Simulation summary

| crystal | space group | system | expt. | method | remark | result |
|---|---|---|---|---|---|---|
| C15 LaPt2 | Fd-3m | - | - | LDA | - | magnetic moment per atom 0.00 μ_B/atom |
| Ba2EuSbO6 | Fm-3m | - | volume 15.29 Å³/atom (diffraction) | r2SCAN+D3 | - | volume 15.3 Å3/atom |
| B2 CsI | - | r2SCAN+rVV10 optimized structure | refractive index 1.84 (at 420 nm, Na-activated scintillator) | r2SCAN+rVV10 with independent particles and HSE06's gap, at 589 nm | - | refractive index n 1.88; birefringence Δn 0.000 |
| Tl4Ta2S11 | P-1 | - | - | vdW-DF2 | - | lattice parameter a 8.284 Å; b-axis length 9.212 Å; c-axis lattice parameter 13.898 Å; angle between the b and c axes 71.28 deg; unit-cell angle β 89.16 deg; lattice angle γ 85.90 deg |
| Rh2VSn | I4/mmm | - | volume 15.04 Å³/atom (diffraction) | revPBE+D3 | - | volume 14.6 Å3/atom |
| hcp Sc | P6_3/mmc | - | longitudinal speed of sound 5.57 km/s (polycrystal, transducer transit time), transverse speed of sound 3.07 km/s (polycrystal, transducer transit time), Debye temperature 345.3 K | revPBE+D3 | - | speed of sound for longitudinal waves 5.72 km s⁻¹; speed of sound (shear) 3.34 km s⁻¹; characteristic Debye temperature Θ 387 K |
| marcasite CrSb2 | - | - | volume 22.59 Å³/atom (diffraction) | RPBE | - | volume 23.8 Å3/atom |
| Ru2MnGe | Fm-3m | - | a = 5.985 Å (powder) | vdW-DF-cx | - | lattice parameter a 5.940 Å |
| Ni3P | I-4 | - | - | revTPSS | - | Ni spin magnetic moment m_s 0.00 Bohr magnetons |
| rocksalt KBr | - | - | bulk modulus 15.39 GPa (NaCl structure, 298 K, from single-crystal elastic constants) | HSEsol | - | bulk elastic modulus 16 GPa |
| rocksalt BaSe | Fm-3m | - | refractive index 2.268 (B1, at 589 nm) | r2SCAN | of the electrons alone, at long wavelengths | refractive index n 2.18; birefringence Δn 0.000 |
| BiVO2(SeO3)2 | P21/c | - | - | r2SCAN+D3 | - | lattice parameter a 6.771 Å; b-axis length 7.109 Å; c-axis lattice parameter 27.122 Å; unit-cell angle β 90.39 deg |
| OsSb2 | Pnnm | - | volume 20.95 Å³/atom (diffraction) | HSE06+D3 | - | volume 20.4 Å3/atom |
| rocksalt SmTe | - | 4f in valence, r2SCAN+U-relaxed structure | band gap 0.63 eV (cubic, 4f-5d transition) | B3LYP | - | calculated smallest direct gap 1.40 eV |
| Cs2ZnGe3Te8 | P2_12_12_1 | - | - | rVV10 | - | heat of formation -0.40 eV per atom |
| alpha-Na2B4O7 | - | - | formation enthalpy -786.6 kcal/mol (298 K, crystalline) | MACE-MPA-0 (a learned potential that was trained on PBE), at its own relaxed structure and not DFT's | - | heat of formation -2.33 eV per atom |
| C15 NbCo2 | Fd-3m | - | formation enthalpy -13.7 kcal/mol (298 K) | MACE-MPA-0 (a learned potential that was trained on PBE), at its own relaxed structure and not DFT's | - | heat of formation -0.15 eV per atom |
| A-type La2O3 | - | - | formation enthalpy -1793.7 kJ/mol, or -3.7181 eV/atom (A-type hexagonal) | rev-vdW-DF2 | - | heat of formation -3.59 eV per atom |
| sodalite-type Ca4Al6WO16 | I-43m | - | volume 14.85 Å³/atom (diffraction) | revPBE | - | volume 16.0 Å3/atom |
| KB3O5 | P2_1/c | - | - | vdW-DF2 | - | volume 12.5 Å3/atom |
| high-temperature GeS2 | - | r2SCAN+rVV10 optimized structure | - | LC-ωPBE | - | calculated smallest direct gap 8.60 eV |
| BaV2O5(SeO3) | Pnma | - | a = 13.929, b = 5.379, c = 8.985 Å (296 K, diffraction, on the paper's own axes) | MS2 | - | lattice parameter a 14.127 Å; b-axis length 5.357 Å; c-axis lattice parameter 9.028 Å |
| GdRu2 | P6_3/mmc | - | formation enthalpy -65.1 kJ/mol (powder, direct synthesis calorimetry) | HSE06+D3 | - | heat of formation -0.29 eV per atom |
| LaOBr | P4/nmm | - | band gap 5.35 eV (powder, diffuse reflectance) | r2SCAN+D3 | - | calculated electronic band gap 4.22 eV |
| PtHg2 | P4/mmm | - | Debye temperature 167 K (tetragonal, 199Hg Mössbauer recoil-free fraction) | revTPSS | - | speed of sound for longitudinal waves 3.17 km s⁻¹; speed of sound (shear) 1.47 km s⁻¹; characteristic Debye temperature Θ 172 K |
| zinc-blende CdTe | F-43m | on the r2SCAN+rVV10 structure | electronic permittivity 7.2 (zincblende, 300 K) | r2SCAN | - | electronic contribution to the dielectric constant 7.49 |
| LaNi12B6 | Cmc21 | - | - | BLYP | - | speed of sound for longitudinal waves 6.00 km s⁻¹; speed of sound (shear) 3.20 km s⁻¹; characteristic Debye temperature Θ 479 K |
| perovskite PrScO3 | - | - | - | r2SCAN | - | heat of formation -3.79 eV per atom |
| B2 RuAl | - | - | - | AM05 | - | c33 343 GPa; c44 139 GPa; c66 139 GPa |
| Ni3TeO6 | R3 | - | - | AM05 | - | speed of sound for longitudinal waves 6.57 km s⁻¹; speed of sound (shear) 3.35 km s⁻¹; characteristic Debye temperature Θ 514 K |
| Nb3Au | Pm-3n | - | a = 5.215 Å (diffraction) | HSE06+D3 | - | lattice parameter a 5.126 Å |
| CaAl2Si2O7(OH)2·H2O | Cmcm | - | - | HSEsol | - | calculated smallest direct gap 7.22 eV |